Calculated properties

When Ta4GaInC2 (space group P-6m2, No. 187) is calculated with HSE06, the calculated E_gap is 0.0 eV.
We ran LC-ωPBE on Cd3MgS3Te (space group R3m, No. 160) and found that its calculated E_gap is 6.7 eV.
When GaOCl (space group Pmmn, No. 59) is calculated with LDA, the calculated E_gap is 3.8 eV.
When Cd2Be4S3Se3 (space group P3m1) is calculated with PBEsol+D3(BJ), the calculated E_gap is 2.0 eV.
We ran HSE06 on MgHf3N4 (space group Pm-3m) (+1.2% shear strain between [001] and [110]) and found that its calculated E_gap is 0.0 eV.
When In3Al2P2Sb3 (space group R3m, No. 160) is calculated with HSE03+SOC, the calculated E_gap is 0.0 eV.
When MgHgTe2 (space group P-4m2) (+0.5% biaxial strain in the (001) plane) is calculated with HSE06, the calculated E_gap is 1.4 eV.
We ran r2SCAN on 1T-VS2 (+2.4% uniaxial strain along [11-20], other dimensions held) and found that its calculated E_gap is 0.0 eV.
When MoGaOCl4 (space group C2, No. 5) is calculated with LC-ωPBE, the calculated E_gap is 6.5 eV.
We ran r2SCAN on B2Al4P5As (space group P3m1) and found that its calculated E_gap is 1.0 eV.
We ran HSE06 on LaNiZnGe (space group R3m) and found that its calculated E_gap is 0.0 eV.
When tetragonal Cu2HgI4 (+1.5% uniaxial strain along [001]) is calculated with RS-DDH, the calculated E_gap is 2.1 eV. Measurements on Cu2HgI4 (I-42m) find a band gap of 1.96 eV (film, optical measurement).